AlCd2CuSe4 (Cm, No. 8) was studied in HSE06 hybrid DFT, where its calculated minimum direct energy gap equals 1.19 eV.
Within PBEsol against the same mixture relaxed again, IrZr4 (I4/m, No. 87) (compare: mixture) is found to have a PBEsol decomposition energy ΔE_decomp (compound minus competing-phase mixture) of 17 meV atom⁻¹.
Within r2SCAN meta-GGA, Ti3Li5S8 (R-3m, No. 166) is found to have an atomic volume of 16 Å^3/atom.
MgZr6O12 (R-3) was studied in r2SCAN meta-GGA, where its atomic volume equals 12 Å^3/atom.
Within r2SCAN meta-GGA, PdCuS2 (P4_2/mmc, No. 131) is found to have a bulk modulus K of 95 GPa.
Within r2SCAN meta-GGA, the (151) surface of MnFe2Ga3 (Cmmm) is found to have a surface energy of 1.4 J m⁻².
Within r2SCAN+rVV10, LaNiAs2 (I-4m2) is found to have an enthalpy of formation of -1.0 eV per atom.
Within r2SCAN+rVV10, Cd4TeSeS2 (I-4) is found to have a modulus of rigidity of 15 GPa and a Young's modulus (Y) of 41 GPa.
Within diffusion Monte Carlo on cohesion (with LDA's fixed nodes, against r2SCAN), Ca3Si2O7 (P2_1/c, No. 14) is found to have a DMC correction to the cohesive energy of -0.10 eV per atom.
Within r2SCAN meta-GGA, ZnPd7 (Fm-3m, No. 225) is found to have a calculated E_gap of 0.0 eV.
Ba2CoGe2O7 (C2/c) was studied in r2SCAN+U, where its magnetic moment per atom equals 0.0 μ_B/atom. Measurements on Ba2CoGe2O7 (P-421m) find a saturation moment per atom of 0.2583 μB (in a saturating field, along c, 0.5 K, pulsed-field magnetization).
Mn2NbB4 (Immm, No. 71) was studied in PBEsol+DMFT at 600 K with a fixed double counting, where its magnetic-ion contribution to the states at the poorer edge of the DMFT gap (0 if there is no gap or a wide band sets it) equals 0.00 %.